{"formula": "cubic TaSe2 (tantalum(IV) selenide)", "sg": "Fd-3m", "xc": "DFT (r2SCAN)", "volume [Å^3/atom]": 22.4, "experiment": "TaSe2 (P63/mmc): volume = 21.67 Å³/atom (diffraction)"}
{"formula": "rhombohedral Ag3B6O10I", "sg": "R3m", "case": "gap: HSE06, wavelength: 532, thickness: 500", "xc": "an independent-particle absorption spectrum (r²SCAN, shifted to HSE06's gap)", "calculated absorption onset relative to the band gap [eV]": 0.72, "polarization anisotropy of the absorption onset [eV]": 0.02, "linear absorption coefficient at a wavelength of 532 nm [per μm]": 0.00, "maximum theoretical power conversion efficiency (PCE) of a solar absorber layer 500 nm thick [%]": 0.0, "refractive index at 532 nm": 1.90, "Δn(532 nm)": 0.094}
{"formula": "tetragonal RhGa3", "sg": "P4_2/mnm", "xc": "DFT (r2SCAN)", "majority-minus-minority spin polarisation of the current [%]": 0.0, "smallest principal plasma frequency [eV]": 1.53, "largest principal plasma frequency [eV]": 2.25, "resistivity × mean free path (ρλ) [10⁻¹⁶ Ω m²]": 60.0, "resistivity times electron mean free path along the axis where the product is smallest [10⁻¹⁶ Ω m²]": 39.6, "resistivity scaling figure of merit ρ0 × λ (worst axis) [10⁻¹⁶ Ω m²]": 80.9}
{"formula": "tetragonal Rb2ZnGeSe4", "sg": "I-4", "xc": "DFT (r2SCAN)", "crystallographic density Dx [g cm⁻³]": 4.27, "ΔE vs. competing phases [meV/atom]": 28, "cohesive energy Ec [eV per atom]": 3.08}
{"formula": "tetragonal RbNaBi2", "sg": "P4/mmm", "xc": "r²SCAN+rVV10", "magnetic moment per atom [μB/atom]": 0.00}
{"formula": "CaSiN2", "sg": "Pbca", "xc": "DFT (r2SCAN)", "volume [Å^3/atom]": 12.1, "experiment": "volume = 12.11 Å³/atom (150 K, diffraction)"}
{"formula": "monoclinic BiBr2Cl", "sg": "C2/m", "xc": "hybrid DFT (HSE06)", "calculated band-gap energy [eV]": 3.62}
{"formula": "LuScNi2B8", "sg": "Amm2", "xc": "DFT-PBEsol", "formation energy per atom [eV per atom]": -0.60}
{"formula": "tetragonal SrRuSi", "sg": "P4/nmm", "xc": "DFT (LDA)", "formation energy per atom [eV per atom]": -0.62}
{"formula": "trigonal NaSrFeF6", "sg": "P3", "xc": "r²SCAN+U", "magnetic moment per atom [μB/atom]": 0.00}
{"formula": "hexagonal RaBe3O4", "sg": "P-62c", "xc": "r²SCAN, averaged at 300 K", "average hole effective mass [m₀]": 1.44}
{"formula": "orthorhombic K2Te3 (dipotassium tritelluride)", "sg": "Pnma", "xc": "self-consistent phonons (a learned potential corrected by r²SCAN+rVV10, on DFT's structure as the potential relaxed it when warm)", "degree of anharmonicity at room temperature (SCPH, machine-learned potential corrected to r2SCAN+rVV10)": 0.30}
{"formula": "cubic NaTiNi2", "sg": "Fm-3m", "xc": "DFT (r2SCAN)", "magnetic moment per atom [μB/atom]": 0.00}
{"formula": "orthorhombic calcium dichloride", "sg": "Pnnm", "xc": "r²SCAN+rVV10", "crystallographic density Dx [g cm⁻³]": 2.24, "ΔE vs. competing phases [meV/atom]": 10, "cohesive energy Ec [eV per atom]": 4.41, "experiment": "density = 2.15 g/cm³ (hydrophilite), cohesive energy = 290.8 kcal/mol (standard atomization enthalpy)"}
{"formula": "monoclinic Tm2Cd4Zn3", "sg": "C2/m", "xc": "PBEsol, at 300 K with vibrations", "mean atomic volume at room temperature from the PBEsol functional with lattice vibrations [Å^3/atom]": 19.54}
{"formula": "tetragonal BaLaSi4", "sg": "I-4m2", "xc": "DFT (LDA)", "formation energy per atom [eV per atom]": -0.56}
{"formula": "tetragonal Ca2TiO4", "sg": "I4/mmm", "xc": "a calculation of effective masses (r²SCAN on HSE06's structure, without spin-orbit coupling)", "average effective mass of holes with the r²SCAN functional [m₀]": 1.45, "electron DOS mass [m₀]": 1.87, "minimum directional electron effective mass [m₀]": 0.43, "energy of the next band above the CBM at the same k-point, relative to the CBM [eV]": 0.87, "hole DOS mass [m₀]": 3.07, "smallest principal effective mass of holes [m₀]": 0.86}
{"formula": "orthorhombic NaF (sodium fluoride)", "sg": "Cmcm", "xc": "r²SCAN+rVV10", "calculated band-gap energy [eV]": 6.31, "experiment": "NaF (Fm-3m): band gap = 11.5 eV (approximate)"}
{"formula": "cubic sodium tetraselenoantimonate", "sg": "I-43m", "xc": "DFT (r2SCAN)", "clamped-ion permittivity ε∞ computed with the r2SCAN functional": 5.45}
{"formula": "trigonal BaNb2O6 (barium metaniobate)", "sg": "P-31m", "xc": "DFT (r2SCAN)", "magnetic moment per atom [μB/atom]": 0.00}
{"formula": "L12 TaIr3", "sg": "Pm-3m", "xc": "DFT (r2SCAN)", "crystallographic density Dx [g cm⁻³]": 21.24, "ΔE vs. competing phases [meV/atom]": -160, "cohesive energy Ec [eV per atom]": 8.08, "N(EF) [per eV per atom]": 0.28, "experiment": "density = 20.6 g/cm³ (approximate)"}
{"formula": "hexagonal Zr2SnB", "sg": "P6_3/mmc", "xc": "a learned potential, quasi-harmonic to first order, on a structure that the potential relaxed and DFT didn't", "MLIP-predicted c-axis CTE at room temperature [ppm/K]": 7.0}
{"formula": "orthorhombic OsBeSi", "sg": "Pnma", "xc": "a learned potential, on a structure that the potential relaxed and DFT didn't", "MLIP-relaxed volume (no DFT relaxation) [Å^3/atom]": 11.64, "ΔEf with both energy and relaxation from an ML potential instead of DFT [eV per atom]": -0.383, "machine-learned force field energy above the hull of competing phases (MLFF-optimised geometry, not optimised by DFT) [meV/atom]": 97}
{"formula": "ThSi2-type barium digermanide", "sg": "I4_1/amd", "xc": "DFT-PBEsol", "ρ(300 K) [μΩ·cm]": 107.8}